First-principles data

crystal, symmetry, case, expt., functional, remark, calculated band gap [eV]
wurtzite ZnS, P63mc, +6.75% shear strain between [0001] and [11-20], "unstrained ZnS (2H, P63mc): band gap = 3.91 eV (2 K, gap at Gamma)", PBEsol+D3(BJ), -, 1.9
Al2InNAs2, "I-4m2, No. 119", "+3% biaxial strain in (001), no Poisson relaxation", -, TPSSh, -, 0.3
rhombohedral FeLaO3, -, -1% [0001] uniaxial strain, -, PBEsol+SOC, -, 0.0
HgP2, "P63/mmc, No. 194", at 2 gigapascals, -, vdW-DF, doubtful: it relaxed to a cell whose proportions differ from the given one's by over 8%, 0.0
NiAlRu2, "Pmm2, No. 25", -, -, r²SCAN, -, 0.0
LiZnP, Cmc21, -, LiZnP (F-43m): band gap = 2.04 eV (optical measurement at room temperature), PBEsol, -, 1.1
Li2PbGeS4, I-42m, -, band gap = 2.41 eV, DSH, -, 3.3
Ti6BAs2, "P-62m, No. 189", at the lattice parameters of Ti6BP2, -, OFR2, -, 0.0